Simulation summary

In experiments on unstrained CdS (sphalerite, F-43m), the band gap is 2.42 eV (298 K). Within HSE, hawleyite (cadmium monosulfide) (uniaxial [001] strain of -2%) is found to have a calculated energy gap of 1.9 eV.
Al2PSb in No. 160 (under 4 GPa) was studied in revM06, where its calculated energy gap equals 2.2 eV.
Within HSE, AcCsSeTe in No. 160 is found to have a calculated energy gap of 2.7 eV.
When unstrained Ca2CuO3 (Immm) is measured, the band gap is 1.7 eV (electron spectroscopy). Within HSE, dicalcium cuprate in No. 71 (-3% uniaxial deformation along [100], cell otherwise fixed) is found to have a calculated energy gap of 0.0 eV.
CsHS in P21/m was studied in HSE, where its calculated energy gap equals 4.3 eV.
Within DFT-LDA, Cu6Mg2B in No. 225 is found to have a calculated energy gap of 0.0 eV.
NbS2Br2 in No. 2 was studied in r2SCAN+D3(BJ), where its calculated energy gap equals 1.7 eV.
Within HISS, ZrTiNb2N2 in Pm (on the lattice of ZrTiMo2N2) is found to have a calculated energy gap of 0.0 eV.